Computed values

Calculations on PbGe₂SSeTe (#107) with r2SCAN yield a ΔE$_{f}$ of -0.26 eV atom⁻¹.

With PBEsol, we obtain for YFe$_{2}$GeSi (I4mm) a density of states within about 0.2 eV of the Fermi energy of 0.970 states/eV per atom, a spin polarisation in the vicinity of the Fermi level of -21.00 %, a polycrystalline shear modulus in the Voigt-Reuss-Hill approximation of 72.24 GPa, a VRH-averaged elastic modulus E of 186.2 GPa, a C11 of 237.3 GPa and a C12 of 82.97 GPa.

With rev-vdW-DF2, we obtain for cadmium germanium nitride (R3m) (on the lattice of ZnGeN2) a density of states within about 0.2 eV of the Fermi energy of 0.096 states/eV per atom.

With HSEsol, we obtain for Mo$_{3}$Rh$_{2}$Ni (P$\bar{6}$m2) a C33 of 528.1 GPa, a C44 of 120.5 GPa, a Poisson's ratio (Voigt–Reuss–Hill average) of 0.402, a longitudinal wave velocity of the polycrystalline aggregate of 5.813 km/s, a shear sound speed (polycrystalline) of 2.350 km/s and a Θ$_{D}$ (elastic) of 332.0 K.

Calculations on TiSn$_{3}$O$_{8}$ (Immm) with MACE-MPA-0+D3(BJ) (machine-learned potential) yield a highest Gamma-point phonon wavenumber of the calculated cell of 742.1 cm-1 and an E$_{mix}$ (ref. SnO$_{2}$ and TiO$_{2}$, both P42/mnm) of 26.14 meV atom⁻¹.

With PBEsol, we obtain for TaNbPt (Fmmm) (on the lattice of TaNbCo) a density of states within about 0.2 eV of the Fermi energy of 0.831 states/eV per atom, an intraband plasma frequency ω$_{p}$ (isotropic average) of 4.007 eV and an orientationally averaged ρλ figure of merit of 10.88 10⁻¹⁶ Ω m².

Calculations on SiSn (P$\bar{6}$m2) with LDA yield a volume of 26.1 Å³ per atom.

Calculations on B₂Co₃Ho (P6/mmm) with PBEsol yield a volume of 10.4 Å³ per atom. As measured, B2Co3Ho (P6/mmm) has a volume of 10.99 Å³/atom (diffraction).

Calculations on ScInO$_{2}$ClBr (Pmm2) with LDA yield an E$_{mix}$ (ref. Sc$_{2}$O$_{2}$ClBr and In$_{2}$O$_{2}$ClBr, both Pmm2) of 42.23 meV atom⁻¹ and a highest Gamma-point phonon wavenumber of the calculated cell of 618.1 cm-1.

Calculations on CaMgSc4In6 (C2/m) with vdW-DF3-opt1 yield a density of states within about 0.4 eV of the Fermi energy of 0.710 states/eV per atom.

With r2SCAN, we obtain for Ti$_{2}$GeSi (Pmma) a ΔE$_{f}$ of -0.45 eV atom⁻¹.

With r2SCAN, we obtain for TiTaWRu (P4mm) an in-plane ρ$_{0}$ × λ (⊥ c) of 9.660 10⁻¹⁶ Ω m² and a ρ$_{0}$ × λ (∥ c) of 13.30 10⁻¹⁶ Ω m².

With PBEsol, we obtain for Ti$_{2}$InAlC (P4/mmm) (on the lattice of Sc2InAlC) a ρ$_{0}$ × λ (∥ c) of 11.13 10⁻¹⁶ Ω m².

Calculations on Si$_{6}$MoWCo$_{4}$ (I4/mmm) with r2SCAN yield a volume of 11.6 Å³ per atom.

With PET-MAD-S 1.6 (machine-learned potential), we obtain for Ti2Ru3Sb2 (R3m) a bulk modulus K of 171 GPa.

With HSE06, we obtain for Y$_{4}$Al$_{3}$GaO$_{12}$ (P$\bar{1}$) a volume of 10.3 Å³ per atom.

With r2SCAN, we obtain for zinc germanium phosphide (Pna2$_{1}$) (remark: without LO-TO splitting) a maximum zone-center phonon frequency (no LO-TO splitting) of 395 cm-1. In the lab, ZnGeP2 (I-42d) shows a highest zone-centre phonon of 399 cm⁻¹ (optical phonon spectroscopy).

With r2SCAN+rVV10, we obtain for HfZrPtSe$_{6}$ (P3m1) a unit cell dimension a of 3.745 Å, a lattice parameter c of 17.87 Å, a volumetric mass density of 7.181 g/cm^3 and a mean nearest-neighbour distance of 2.623 Å.

With ωB97X, we obtain for CaMgS$_{2}$ (R$\bar{3}$m) a calculated minimum direct band gap of 9.546 eV.

With PET-OMat-S (machine-learned potential), we obtain for Nb3TiRh2 (P4mm) (on the lattice of Hf3TiRh2) (remark: without LO-TO splitting) a maximum zone-center phonon frequency (no LO-TO splitting) of 228 cm-1.

With MACE-MPA-0 (machine-learned potential), we obtain for NaCeS$_{2}$ (R$\bar{3}$m) (on the lattice of NaCeSe2) (remark: without LO-TO splitting) a maximum zone-center phonon frequency (no LO-TO splitting) of 213 cm-1.

Calculations on MgK$_{2}$ZnH$_{5}$F (I4mm) with r2SCAN+D4 yield an electron effective mass m* of 0.38 mₑ.

Calculations on tiemannite (mercury selenide) (-2% biaxial strain in the (110) plane) with r2SCAN yield a minimum optical phonon frequency ω$_{min}$ at the Γ point (imaginary modes negative) of 118.7 cm-1.

With PBEsol+DMFT, we obtain for RuGa$_{2}$Al$_{6}$ (P$\bar{6}$2m) a highest long-lived on-site d-electron moment in the paramagnetic (PM) phase of 0.066 μ_B, a max. d-shell μ$_{inst}$ of 1.371 μ_B and a mass enhancement m*/m of 1.028.

With MACE-MPA-0+D3(BJ) (machine-learned potential), we obtain for Cd$_{2}$Hg$_{2}$SeS$_{3}$ (C2) a shear sound speed (polycrystalline) of 1.389 km/s and a Θ$_{D}$ (elastic) of 156.8 K.

Calculations on Ca$_{2}$Al$_{2}$S$_{2}$Se$_{3}$ (P$\bar{3}$m1) with HSE06+D3 (remark: without LO-TO splitting) yield a maximum zone-center phonon frequency (no LO-TO splitting) of 582 cm-1.

Calculations on BaCaPt$_{2}$N$_{2}$ (P$\bar{4}$m2) with r2SCAN+SOC yield a ΔE$_{f}$ of -0.80 eV atom⁻¹.

With r2SCAN+rVV10, we obtain for CaFeBiHfO6 (R3) (remark: not the ground state) a net magnetization of 0.50 μB per atom.

Calculations on SnGe$_{2}$S$_{5}$Te (P1) (on the lattice of Hf2SnS5Te) with r2SCAN+D3(BJ) yield a calculated minimum direct band gap of 0.646 eV.

Calculations on TaNb$_{2}$Mo (Immm) (on the lattice of HfNb2Mo) with HSE06 yield a calculated bandgap of 0.00 eV.

Calculations on Zn$_{2}$Sn (Fm$\bar{3}$m) with PBEsol yield a volume of 20.9 Å³ per atom.

Calculations on Ba$_{2}$IrH$_{5}$ (I4mm) with PET-OMAD-S (machine-learned potential) yield a C44 of 17.53 GPa, a Poisson's ratio (Voigt–Reuss–Hill average) of 0.245, a longitudinal wave velocity of the polycrystalline aggregate of 3.266 km/s, a shear sound speed (polycrystalline) of 1.899 km/s and a Θ$_{D}$ (elastic) of 249.9 K.